Simulation summary

Task: estimate the GGA-PBE result for Ag6 In1 Sn1 (Pmm2) ((100) in-plane biaxial strain of +1.5%, no out-of-plane cell relaxation).
Answer: theoretical energy gap 0.00 eV

Task: estimate the HSEsol result for As3 In5 P2 (R3m).
Answer: theoretical energy gap 0.61 eV
As measured, As3 In5 P2 (alloy, F-43m) has a band gap of 0.79 eV (film, 77 K, photoluminescence).

Q: What does LDA give for N2 Si1 Zn1 (R3m)?
A: The theoretical energy gap is 0.89 eV.

Q: What does WC give for O6 Pb1 Sn1 Ti2 (P4/mmm)?
A: The theoretical energy gap is 1.24 eV.

Task: estimate the GGA-PBEsol result for MgZnO2 (Pmc21) (+0.8% uniaxial strain along [100]).
Answer: theoretical energy gap 2.02 eV
In the lab, Mg0.5Zn0.5O (alloy) shows a band gap of 4.5 eV (film, metastable solid solution).

Task: estimate the GW (G0W0 from PBE) result for Hf1 S2 Se2 Ti1 (C2).
Answer: theoretical energy gap 2.60 eV

Q: What does PBE0@PBE give for demicheleite-(Cl) (BiSCl) (Pnma)?
A: The theoretical energy gap is 3.12 eV.
In experiments on it, the band gap is 1.89 eV (experimental value quoted from Springer Materials).

Q: What does revPBE+D3(BJ) give for Cd1 Cl2 (R-3m) (biaxial ε∥ = +1%, (0001) plane)?
A: The theoretical energy gap is 3.39 eV.
As measured, unstrained Cd1 Cl2 (R-3m) has a band gap of 6.4 eV (single crystal, near-normal-incidence reflectance).

Task: estimate the GGA-PBEsol result for a 2D sheet of Pt2 S6 Sn1.
Answer: theoretical energy gap 1.45 eV

Q: What does PBE0 give for Sn3SiGe4 (Cm) (-0.5% biaxial strain in the (001) plane) (remark: doubtful: the k-mesh, or the interpolation on it, may be too coarse)?
A: The theoretical energy gap is 0.48 eV.

Task: estimate the PBE0@PBE result for high quartz (SiO2) ((0001) in-plane biaxial strain of +4.5%, no out-of-plane cell relaxation).
Answer: theoretical energy gap 7.58 eV
When unstrained SiO2 (phase not stated) is measured, the band gap is 9.0 eV (300 K).

Task: estimate the LDA result for Lu4Ti3O12 (R-3) (at 16 GPa).
Answer: theoretical energy gap 2.67 eV